First-principles data

compound; symmetry; system; method; remark; result; observed
cadmium selenide (CdSe); Fm-3m, cubic; -; PBEsol; -; atomic volume 22 Å3/atom; CdSe (P63mc): volume = 28.05 Å³/atom (diffraction)
Sc3GaO6 (scandium gallium oxide); R3, rhombohedral; -; PBE0; -; theoretical direct gap Eg,dir 6.947 eV; -
TaGe; P63/mmc; -; MS2; -; average DOS within approximately ±0.2 eV of the Fermi level 0.477 states/eV per atom; -
Li2MnF6; P-421m; -; PBEsol; -; atomic volume 11 Å3/atom; Li2MnF6 (P-3m1): volume = 10.44 Å³/atom (diffraction)
Sr2ZrTiO6; P4/mmm; P4/mmm order with 33% unlike pairs; rigid-ion Morse (force field); -; atomic volume 13 Å3/atom; -
InGaO3; Cm; -; PBEsol; doubtful; direction-averaged hole mass mh (harmonic mean) 5.371 m_e; -
Pb3AsPO8; R3m, rhombohedral; under 4 GPa pressure; r²SCAN; doubtful; direction-averaged hole mass mh (harmonic mean) 1.502 m_e; -
RbVCl3 (rubidium vanadium chloride); P63/mmc, hexagonal; (0001)-plane biaxial strain: +2.25%, cell clamped out of plane; PBE; -; "maximum local spin moment 2.608 μ_B; E(ε) − E(0) 2.174 meV atom⁻¹; direction-averaged in-plane stress σip (positive for tension) 0.671 GPa"; unstrained RbVCl3 (P63/mmc): ordered moment = 2.3 μB (for V, extrapolated to 0 K)